Calculated properties

Task: estimate the r²SCAN+D3(BJ)-ATM result for a (110)-oriented surface of tetragonal NbZr₂HfN₄ [P4/mmm] (t_film = 4.5 Å).
Answer: DOS near EF (about ±0.2 eV) 0.503 states/eV per atom

Q: What does TM give for orthorhombic Mo₄Ta₂B₃C [Amm2]?
A: The E_form is -0.34 eV per atom.

Q: What does GGA-PBEsol give for a (010)-oriented surface of monoclinic Ga₂Ge₂O₇ [C2/m] (t_film = 12.8 Å)?
A: The EA is 5.31 eV.

Task: estimate the LDA result for a (100)-oriented surface of tetragonal AgLaO [P4/nmm] (t_film = 12.0 Å).
Answer: IP 2.56 eV

Q: What does HSE06 give for trigonal Ti₂ScBa₃O₉ [P-3m1] (remark: doubtful: the cell isn't fully relaxed)?
A: The DOS near EF (about ±0.4 eV) is 0.171 states/eV per atom, the near-EF spin polarization is -87.81 % and the maximum site-projected spin moment is 0.313 μ_B.

Task: estimate the MACE-MPA-0 (machine-learned potential) result for a (11-20)-oriented surface of rhombohedral Zn₂AgBa [R-3m] (t_film = 9.0 Å).
Answer: surface energy per unit area 0.58 J m⁻²

Task: estimate the GGA-PBEsol result for Re at the Sn position in distrontium stannate (Sr2SnO4) [#138] (1 in 4).
Answer: computed largest eigenvalue gap in the neighborhood of the Fermi level 1.970 eV and computed occupied-unoccupied gap 0.374 eV
Experiment gives undoped Sr2SnO4 (Cmce) an optical gap of 4.6 eV (roughly, at an unstated temperature, by optical absorption).

Task: estimate the r²SCAN+rVV10 result for the v(S)⁰ defect in rhombohedral ordered SnS₀.₅Se₀.₅ [R3m] (vs. pure elements, 28 atoms/cell).
Answer: formation energy E_f 2.41 eV

Task: estimate the GGA-PBEsol result for a (010)-oriented surface of monoclinic ordered ZnS₀.₂₅Se₀.₇₅ [Cm] (t_film = 5.9 Å).
Answer: surface energy per unit area 0.46 J m⁻²

Task: estimate the r²SCAN+rVV10 result for IrIBr2 [C2] (remark: doubtful).
Answer: electron effective mass 0.93 m_e

Q: What does rVV10 give for the v(Se)⁰ defect (site 1 of 3) in monoclinic Nb₂PdSe₆ [C2/m] (vs. pure elements, 45 atoms/cell)?
A: The formation energy E_f is 2.28 eV.

Task: estimate the GGA-PBEsol result for Ti6TaCo5 [Immm].
Answer: V/N 13.3 Å³ per atom